{"compound": "Hf₃NiGe₃(201̄) surface", "space_group": "C2/m", "method": "r2SCAN", "remark": "on (20−1), next to Ni", "r²SCAN barrier height ΔE‡ for dissociating adsorbed H₂ [eV]": 0.12, "transition-state energy E_TS for dissociative adsorption of H₂ (r²SCAN) [eV]": -0.42}
{"compound": "MgGa₂SiN₄", "space_group": "I4̄2m", "method": "a hybrid's calculation of manganese's light (HSE06 ΔSCF on r2SCAN+U's structure, scaled to measurement)", "Mn²⁺ photoluminescence (PL) energy [eV]": 1.889}
{"compound": "Bi₂(SeO₃)₂(SeO₄)", "space_group": "C2/c", "system": "Pb dopant on a Bi site", "method": "the study of a defect (r2SCAN, against HSE06's band edges, with one trapped carrier's self-interaction removed)", "dopant defect formation energy with E_F at the centre of the gap [eV]": -0.18}
{"compound": "GdCuSb₂", "space_group": "P4/nmm", "method": "r2SCAN+rVV10", "remark": "the magnetic order is undecided", "maximum magnetic moment on an individual atom [μ_B]": 7.08, "saturation magnetisation μ_0M_s [T]": 0.00, "magnitude of the spin polarization at the Fermi level [%]": 0.00, "ferromagnetic stabilization energy relative to the lowest competing magnetic order [meV per magnetic atom]": -3}
{"compound": "IrSn₂(111) surface", "space_group": "Fm3̄m", "method": "RPBE", "remark": "on (111), nearest to Ir", "activation barrier E_a for dissociating gaseous H₂ on the surface, calculated with the RPBE functional [eV]": 0.78, "RPBE energy of the H₂ dissociation transition state relative to the gas-phase molecule and clean surface [eV]": 0.78}
{"compound": "Zn₆GeSi₂Se₁₂(103) surface", "space_group": "I4̄2m", "method": "r2SCAN", "valence band maximum below the vacuum level [eV]": 6.04}
{"compound": "CdAs₂O₆", "space_group": "P3̄1m", "method": "G0W0 from r2SCAN", "calculated minimum direct gap minus fundamental gap from G0W0, excluding exciton binding [eV]": 0.47}
{"compound": "LiNi4Al3", "space_group": "P4/mmm", "method": "r2SCAN", "magnetic moment [μB per atom]": 0.00}
{"compound": "Li₂C₂O₂N₈·4H₂O", "space_group": "P1̄", "method": "DD-r2SCANH", "DD-r2SCANH minimum direct gap minus fundamental gap [eV]": 0.27}
{"compound": "La₂SnTe(241̄) surface", "space_group": "C2/c", "method": "r2SCAN", "surface energy [J m⁻²]": 0.54}
{"compound": "TbB", "space_group": "Cmcm", "method": "r2SCAN+D4", "compression modulus [GPa]": 70}
{"compound": "Ti₂V₂C₃(001) surface", "space_group": "C2/m", "method": "r2SCAN", "WF [eV]": 3.65}